| crystal | space group | system | method | remark | result | expt. |
|---|---|---|---|---|---|---|
| Hf2Zr2NbN5 (hafnium zirconium niobium nitride) | I4/mmm | under biaxial strain of +2% in the (110) plane | DFT-PBE | doubtful | energy relative to the unstrained cell 16.96 meV/atom | - |
| L12 FeNi3 | Pm-3m | - | DFT-r2SCAN | - | net magnetic moment 1.31 μB/atom | saturation moment per atom = 1.183 μB (magnetic induction) |